First-principles data

formula, symmetry, method, result, lab value
HfFe8Al3, P3m1, DFT-r2SCAN, "sizes of spin moments (with spin-orbit coupling, Hf) 0.47 μB", -
tetragonal Ag2IrF6, "P42/mnm, No. 136", DFT-r2SCAN, mean electron effective mass 39.00 m_e, -
tetragonal YBiPuO2, "I4mm, No. 107", DFT-r2SCAN, site moments (Bi) -0.05 μB; site moments (Pu) 4.21 μB, -
tetragonal TiMn3Pt12, "P4/mmm, No. 123", DFT-r2SCAN, bulk modulus 234 GPa, -
monoclinic Tb4N2Se3, "C2/m, No. 12", DFT-r2SCAN, field gradient Vzz (N) -2.02 ×10²¹ V/m²; field gradient's asymmetry (N) 0.23; quadrupole coupling size (N) 1.00 MHz; highest NQR line (N) 0.806 MHz, -
C18H14N2O6, P-1, r²SCAN+rVV10, formation energy -0.19 eV/atom, -
HfTaMn, I4mm, DFT-r2SCAN, unscreened plasma energy of free electrons 4.77 eV; least unscreened plasma energy over polarisations 3.85 eV; lowest plasmon 20.52 eV; sunlight absorbed by an opaque piece 43 %; daylight through a 10 nm film 16 %; width of hyperbolic range 0.00 eV, -
trigonal aluminum oxide (Al2O3), "P-31c, No. 163", DFT-r2SCAN, volume 8.9 Å³/atom, Al2O3 (R-3c): volume = 8.47 Å³/atom (diffraction)
tetragonal Pd6As, "P4/mmm, No. 123", DFT-r2SCAN, permittivity at 633 nm (ε1) -6.0; permittivity at 633 nm (ε2) 18, -
orthorhombic ZrMnFe, "Amm2, No. 38", DFT-r2SCAN, mean Bader basin volume (Zr) 15.3 Å³; mean Bader basin volume (Mn) 15.8 Å³; mean Bader basin volume (Fe) 15.9 Å³, -
orthorhombic Y6AgZn5, "Cmmm, No. 65", DFT-r2SCAN, mean Bader charge (Y) 1.51 e; mean Bader charge (Ag) -1.65 e; mean Bader charge (Zn) -1.48 e, -
Ni2FeS4, Fd-3m, DFT-r2SCAN, net magnetic moment 0.26 μB/atom, -
monoclinic Ca4Ni2RhC5, "C2/m, No. 12", DFT-r2SCAN, volume 16.0 Å³/atom, -
orthorhombic PdIn5, "Pmma, No. 51", DFT-r2SCAN, mean Bader basin volume (Pd) 21.0 Å³; mean Bader basin volume (In) 24.0 Å³, -
Cd2(SO4)(OH)2, P21/c, r²SCAN+SOC, r2SCAN gap with the coupling 3.49 eV, -
monoclinic Sr2CeMnO6, "P21/c, No. 14", r²SCAN+U, quadrupole coupling size (Mn) 1.22 MHz; highest NQR line (Mn) 0.335 MHz, -
orthorhombic CaIn2Bi2, "Cmcm, No. 63", r²SCAN+rVV10, resistivity times mean free path along worst axis 41.9 ×10⁻¹⁶ Ω m², -
monoclinic AgAsSe3F6, "C2/m, No. 12", GW (G0W0@r²SCAN), computed least direct gap 3.55 eV; quasiparticle weight at valence top 0.78; quasiparticle weight at conduction bottom 0.79; computed band gap with spin-orbit coupling 3.50 eV; computed least direct gap with spin-orbit coupling 3.53 eV, -
tetragonal La3YRu8P8, "P4/mmm, No. 123", DFT-r2SCAN, resistivity times mean free path along worst axis 18.4 ×10⁻¹⁶ Ω m², -
MnGa6, P21/m, DFT-r2SCAN, mean Bader charge (Mn) 0.20 e; mean Bader charge (Ga) -0.03 e, -
triclinic C24H40CoN2Si2, "P-1, No. 2", DFT-HSE06, computed band gap 2.30 eV, -
monoclinic KLa2NbO6, "C2/m, No. 12", r²SCAN+SOC, valence spin splitting 0.00 meV; valence spin splitting coefficient α 0.00 eV Å; conduction spin splitting 0.00 meV; conduction spin splitting coefficient α 0.00 eV Å, -
monoclinic Bi14O16(SO2)(SO4)4, "C2, No. 5", DFT-r2SCAN, "electrons per atom (filled shells, O 2p) 4.9; band centre from the valence band top (filled shells, O 2p) -4.77 eV", -
BaAl2O(BO3)2, R32, DFT-r2SCAN, field gradient Vzz (Ba) -3.80 ×10²¹ V/m²; field gradient's asymmetry (Ba) 0.00; quadrupole coupling size (Ba) 21.7 MHz; highest NQR line (Ba) 10.8 MHz; field gradient Vzz (Al) -2.86 ×10²¹ V/m²; field gradient's asymmetry (Al) 0.00, -